HSE06 gives neutral antisite hafnium on the iron sublattice (HfFe) (site 2 of 2) in orthorhombic HfFe6Ga6 in Immm, no. 71 (26-atom cell, from the pure elements) (remark: doubtful: it includes the strain energy of another functional's geometry) a formation energy of 1.39 eV.
PBEsol predicts that a two-dimensional structure of monoclinic PtV2Te6 in C2/m, no. 12 (1 layer) has an E_vac − E_F of 4.78 eV.
HSE03 gives a neutral Se vacancy (site 1 of 2) in La4BiAsSe2 in P2/m (32-atom cell) an electronic DOS in a window of about ±0.4 eV centered on the Fermi energy of 0.430 states/eV per atom.
r2SCAN predicts that rhombohedral In7AlP6As2 in R3m, no. 160 has a calculated maximum gap around the Fermi energy of 0.703 eV and a calculated E_LUMO − E_HOMO of 0.703 eV.
PBEsol gives the (100) surface of YIrSi3 in I4mm (6.2 Å film) an electronic DOS in a window of about ±0.2 eV centered on the Fermi energy of 0.409 states/eV per atom.
r2SCAN predicts that SrCaCo4B4 in F222 has an electronic DOS in a window of about ±0.4 eV centered on the Fermi energy of 0.283 states/eV per atom.
r2SCAN predicts that the (010) surface plane of monoclinic MnBSi in P21/m, no. 11 (4.3 Å film) (remark: doubtful) has a net spin moment of 0.41 Bohr magnetons per atom.
HSE06 predicts that neutral antisite arsenic on the indium sublattice (AsIn) in orthorhombic InGa2AlAs4 in Pmm2, no. 25 (32-atom cell) has a calculated maximum gap around the Fermi energy of 0.481 eV and a calculated E_LUMO − E_HOMO of 0.481 eV.
rev-vdW-DF2 predicts that tetragonal Mg5CuZn4 in P4/mmm, no. 123 has an electronic DOS in a window of about ±0.4 eV centered on the Fermi energy of 0.278 states/eV per atom.
LDA predicts that monoclinic Te6AsP7 in Pm, no. 6 has a calculated energy gap of 0.00 eV.
WC predicts that Y3Si2 in P4/mbm has a ΔH_f of -0.78 eV/atom.
HSE12s predicts that the (100) surface plane of tetragonal RbNa2SbO4 in I-42m, no. 121 (8.9 Å film) has an ionization potential (IP) of 7.60 eV.
AM05 gives the (110) surface plane of tetragonal Ba5Mg in P4/mmm, no. 123 (9.2 Å film) (remark: doubtful: it includes the strain energy of another functional's geometry) a surface energy σ of 0.51 J/m2.
HISS+SOC gives the (010) surface plane of monoclinic CsSnFBr2 in P21/m, no. 11 (6.6 Å film) (remark: doubtful: the cells may differ in a second way, such as a distortion that only some of them made, so their differences needn't come from the stated change) a CBM depth below vacuum of 2.16 eV.
r2SCAN predicts that the (110) surface plane of monoclinic W5Mo in C2/m, no. 12 (6.0 Å film) has an electronic DOS in a window of about ±0.2 eV centered on the Fermi energy of 0.983 states/eV per atom.
SCAN predicts that an antimony-for-tin substitution (SbSn) (site 3 of 6) in monoclinic Sn6GeSi5 in Pm, no. 6 (1 in 12) (remark: doubtful: it includes the strain energy of another functional's geometry) has a ΔE_sub of 0.46 eV.
GAM predicts that a magnesium-for-tin substitution (MgSn) in trigonal SnGeSi10 in P3m1, no. 156 (1 in 4) (remark: doubtful) has a ΔE_sub of 1.63 eV.
r2SCAN predicts that the (010) surface plane of monoclinic PbSnS2 in C2/m, no. 12 (8.2 Å film) (remark: doubtful: the cells may differ in a second way, such as a distortion that only some of them made, so their differences needn't come from the stated change) has an ionization potential (IP) of 4.63 eV.
LDA predicts that a neutral Bi vacancy in BiSO in I4/mmm (30-atom cell, from the pure elements) (remark: doubtful: it includes the strain energy of another functional's geometry) has a formation energy of 4.17 eV.
MS2 gives a (11-20)-cut slab of LiBr (lithium bromide) (about 8 Å thick, with I for the outermost Br) an ionization potential (IP) of 7.04 eV.
r2SCAN predicts that the (101) surface plane of tetragonal La2Sc4Ge3O2 in I4/mmm, no. 139 (12.6 Å film) has an average nearest-neighbor distance of 2.420 Å, a slab thickness between the outermost nuclei of 11.94 Å and a min. internuclear distance of 2.142 Å.
HISS predicts that orthorhombic In4AlAsSb4 in Imm2, no. 44 has a calculated lowest direct bandgap of 0.825 eV.
PBEsol gives cubic Ba2UCoO6 in Fm-3m, no. 225 (remark: doubtful) an electronic DOS in a window of about ±0.4 eV centered on the Fermi energy of 0.498 states/eV per atom and a spin polarisation of the electronic states near the Fermi level of -63.00 %.
r2SCAN gives a two-dimensional structure of monoclinic Hf3Ti2Se8Te2 in Cm, no. 8 (2 layers) an electronic DOS in a window of about ±0.2 eV centered on the Fermi energy of 0.206 states/eV per atom.
PBEsol gives a hafnium-for-titanium substitution (HfTi) (next to 3 Al, 12 Mn and 1 Ti) in trigonal Ti3Mn8Al in P3m1, no. 156 (1 in 9) a ΔE_sub of 0.18 eV.
WC gives orthorhombic CsPdCl3 in Ibam, no. 72 (remark: doubtful: it includes the strain energy of another functional's geometry) a ΔH_f of -1.15 eV/atom.
PET-OMAD-S (machine-learned potential) gives a neutral Ag vacancy (12-fold site) in Ag4CuIn in P4/mmm (24-atom cell, from the pure elements) a formation energy of 0.63 eV.
r2SCAN+D3(BJ) gives a neutral native tin interstitial (Sn_i) in triclinic ZrSn3SSe7 in P1, no. 1 (24-atom cell, from the pure elements) (remark: doubtful) a formation energy of -0.06 eV.
r2SCAN+D3(BJ) gives trigonal Nb3SBr7 in P3m1, no. 156 a unit-cell parameter a of 7.115 Å, a unit-cell parameter c of 6.328 Å, a crystallographic density D_x of 5.208 g cm⁻³, an average nearest-neighbor distance of 2.558 Å and an average layer spacing d_avg of 6.329 Å. In experiments on it, a = 7.101, c = 6.304 Å (single crystal, single-crystal X-ray diffraction).
PBEsol predicts that rhombohedral Fe4CoAl2 in R-3m, no. 166 has an electronic DOS in a window of about ±0.2 eV centered on the Fermi energy of 0.887 states/eV per atom, a spin polarisation of the electronic states near the Fermi level of 16.61 %, a G_H of 95.61 GPa, a VRH Young's modulus of 243.6 GPa, a C11 of 352.3 GPa and a C12 of 107.5 GPa.
PET-MAD-S 1.6 (machine-learned potential) predicts that Zn substituting for Cu in Ba2CuO3 in Immm (1 in 5) has a ΔE_sub of -0.91 eV.
vdW-DF-cx predicts that a neutral missing fluorine atom (Va_F) in cubic perovskite potassium vanadium trifluoride (40-atom cell) (remark: not the ground state) has a net spin magnetisation per cell of 25 μ_B and a maximum local spin moment of 3.058 μ_B.